Simulation summary

1. perovskite potassium magnesium hydride, biaxially strained by -0.75% in the (001) plane: r2SCAN meta-GGA cell volume per atom 12.5 Å³ per atom; vs measured: unstrained KMgH3 (Pm-3m): volume = 13.04 Å³/atom (diffraction)
2. MgCaGe (space group F-43m, #216), biaxially strained by -2% in the (111) plane: SevenNet-0 (machine-learned potential) cell volume per atom 25.6 Å³ per atom
3. Al3Tl3Zr2 (space group P-4m2, #115): DFT (PBE) cell volume per atom 21.0 Å³ per atom
4. Au3Ag4In5 (space group P3m1), -0.5% biaxial strain in the (0001) plane: PBE+D3(BJ) cell volume per atom 20.2 Å³ per atom
5. Sc2YN3 (space group I4/mmm, #139): DFT (PBE) cell volume per atom 12.7 Å³ per atom
6. Sn2AuPd (space group P-3m1, #164): DFT (PBEsol) cell volume per atom 20.9 Å³ per atom
7. Pb2SiGeO8 (space group Pm): SevenNet-l3i5+D3(BJ) (machine-learned potential) cell volume per atom 11.3 Å³ per atom
8. Si4CSn3 (space group Pm, #6), 1 GPa: r2SCAN meta-GGA cell volume per atom 21.7 Å³ per atom
9. ordered In0.8Ga0.2P0.4Sb0.6 (space group R3m, #160), +0.8% uniaxial deformation along [0001]: PBE+D3(BJ) cell volume per atom 30.3 Å³ per atom
10. In8Te3Se3S2 (space group P3m1), -2.4% uniaxial strain along [1-100]: PBE+D3(BJ) cell volume per atom 30.5 Å³ per atom
11. GeSb2S2Te2 (space group Imm2, #44): DFT (PBE) cell volume per atom 31.5 Å³ per atom
12. AuAgAl4 (space group Cccm): PET-OMat-S (machine-learned potential) cell volume per atom 17.8 Å³ per atom
13. CaLa2TiO6 (space group P21/c), +0.75% uniaxial strain along [010]: DFT-LDA cell volume per atom 13.1 Å³ per atom
14. WMo3Se8 (space group P-6m2), -1% uniaxial strain along [1-100]: GFN1-xTB (tight binding) cell volume per atom 19.6 Å³ per atom
15. C15 ZrV2 (space group Fd-3m), -2.4% biaxial strain in the (001) plane: AM05 cell volume per atom 15.9 Å³ per atom; vs measured: unstrained ZrV2 (Fd-3m): volume = 17.01 Å³/atom (diffraction)
16. cubic diamond (carbon), biaxially strained by -0.75% in the (111) plane: AIREBO (force field) cell volume per atom 5.5 Å³ per atom; vs measured: unstrained C (Fd-3m): volume = 5.67 Å³/atom (293 K, diffraction)
17. Pt2Co3Mn3 (space group P4mm, #99), biaxially strained by +1% in the (001) plane: MACE-MPA-0 (machine-learned potential) (remark: not the ground state) cell volume per atom 13.2 Å³ per atom
18. BeNi (space group Pm-3m), +0.8% biaxial strain in the (001) plane: LAK cell volume per atom 9.0 Å³ per atom
19. WGeTi (space group C2/m, #12): MACE-MPA-0 (machine-learned potential) (remark: doubtful) cell volume per atom 16.2 Å³ per atom
20. Cd2Rb5As3 (space group I4/mmm, #139): r2SCAN meta-GGA cell volume per atom 33.1 Å³ per atom
21. GaIn2N3 (space group Cm, #8), -1.2% uniaxial deformation along [001]: DFT (PBE) cell volume per atom 14.5 Å³ per atom
22. galaxite (manganese aluminate): DFT (PBE) cell volume per atom 10.1 Å³ per atom
23. In3BAs4 (space group Pm, #6), +4.5% uniaxial deformation along [010]: DFT-LDA cell volume per atom 24.0 Å³ per atom
24. cubic PbTiO3 (space group Pm-3m): r2SCAN meta-GGA cell volume per atom 12.2 Å³ per atom; vs measured: PbTiO3 (P4mm): volume = 12.62 Å³/atom (298 K, diffraction)
25. MoHfO5 (space group I4mm, #107): DFT (PBE) cell volume per atom 19.4 Å³ per atom
26. ordered Si0.5Ge2.5P4 (space group Pm, #6): r2SCAN meta-GGA cell volume per atom 22.8 Å³ per atom
27. ordered In0.25Ga0.75Te (space group P3m1, #156): MACE-MPA-0+D3(BJ) (machine-learned potential) cell volume per atom 30.4 Å³ per atom
28. rutile PtO2 (space group P42/mnm): MACE-MPA-0 (machine-learned potential) cell volume per atom 11.3 Å³ per atom
29. GeSiN2O (space group Cc), at 6 GPa: DFT (PBE) cell volume per atom 12.4 Å³ per atom
30. hexagonal Ni2In (space group P63/mmc), at 2 GPa: r2SCAN meta-GGA cell volume per atom 13.5 Å³ per atom; vs measured: Ni2In (P63/mmc) at ambient pressure: volume = 13.56 Å³/atom (diffraction)
31. vanadium dioxide (space group Fm-3m, #225): DFT (PBEsol) cell volume per atom 8.7 Å³ per atom; vs measured: VO2 (P21/c): volume = 9.84 Å³/atom (diffraction)
32. RbLiCu2Br6 (space group I-4m2), at 1.5 GPa: r2SCAN meta-GGA cell volume per atom 25.9 Å³ per atom